Computed values

tetragonal Pu in I4/mmm, tetragonal | GGA-PBEsol | electronic DOS in a window of about ±0.4 eV centered on the Fermi energy 3.139 states/eV per atom | polycrystalline shear modulus in the Voigt-Reuss-Hill approximation 26.57 GPa | VRH-averaged elastic modulus E 68.71 GPa | maximum local spin moment 4.085 μ_B | Poisson's ratio from the Hill-averaged bulk and shear moduli 0.293 | longitudinal acoustic velocity (polycrystalline average) 2.098 km/s [observed: Pu (P21/m): shear modulus 45 GPa, Poisson's ratio 0.21 (polycrystal, 295 K); Pu (monoclinic, P21/m): Young's modulus 96.5 GPa, longitudinal speed of sound 2250 m/s (303 K)]
trigonal SnV2S5Te in P3m1, trigonal, (0001) biaxial strain, ε = +1.5% | DFT-LDA | electronic DOS in a window of about ±0.2 eV centered on the Fermi energy 0.789 states/eV per atom | spin polarisation near the Fermi level -15.52 % | maximum local spin moment 0.291 μ_B